Q: What does r²SCAN give for Zn2Ti3O8 (space group P63mc)?
A: The K_0 is 164 GPa.

Q: What does HSE give for Cd3ZnS4 (space group Pmn21)?
A: The calculated direct gap E_g^dir is 2.38 eV, the calculated E_g^SOC is 2.37 eV, the ρ is 4.59 g/cc and the signed distance to the hull of all other phases (positive above) is 5 meV atom⁻¹.

Task: estimate the r²SCAN result for a (0001) slab of MnFeGa (space group P63/mmc, no. 194) (remark: perhaps lowered by a distortion).
Answer: surface formation energy 1.6 J/m²

Q: What does HSE06+D3 give for TeS2 (space group R-3m, no. 166)?
A: The calculated band-gap energy is 0.7 eV.

Q: What does r²SCAN give for Nb3Sb (space group Pm-3n)?
A: The volume is 18 A^3/atom.
In experiments on it, the volume is 18.24 Å³/atom (diffraction).

Task: estimate the HSE result for Cu2ZnSiTeS3 (space group Cm, no. 8).
Answer: calculated direct gap E_g^dir 1.93 eV, calculated E_g^SOC 1.85 eV, ρ 4.56 g/cc and signed distance to the hull of all other phases (positive above) 46 meV atom⁻¹

Task: estimate the HSE result for Ti3W2O12 (space group Pbcn) (remark: without LO-TO splitting).
Answer: top zone-centre optical mode 1067 1/cm

Task: estimate the r²SCAN result for a (111) slab of Zr4PdGa (space group P4/mcc, no. 124).
Answer: electron work function 3.8 eV

Task: estimate the r²SCAN result for the (111) surface of CaPt4Ga2 (space group P42/mnm).
Answer: electron work function 4.0 eV

Q: What does r²SCAN give for InAl3As4 (space group P-43m, no. 215)?
A: The rigidity modulus is 40 GPa and the elastic modulus (E) is 101 GPa.

Task: estimate the r²SCAN result for a (11-21) slab of HoPtIn (space group P-62m, no. 189).
Answer: surface formation energy 1.2 J/m²

Task: estimate the r2SCAN+rVV10 result for L12 ScIr3 (space group Pm-3m, no. 221).
Answer: ΔE_f -0.6 eV per atom

Task: estimate the HSE result for In4SnSe8 (space group R3m, no. 160).
Answer: calculated band-gap energy 0.5 eV

Q: What does RPBE against the same mixture relaxed again give for Cu2InO4 (space group I41/a, no. 88) (compare: mixture)?
A: The E_RPBE(compound) − E_RPBE(competing-phase mixture) is 45 meV atom⁻¹.

Q: What does r²SCAN give for a (211) slab of Ba11In6O3 (space group I4/mcm, no. 140)?
A: The surface formation energy is 0.6 J/m².

Q: What does HSE give for Sr2TeF2 (space group I4/mmm, no. 139)?
A: The calculated direct gap E_g^dir is 3.47 eV.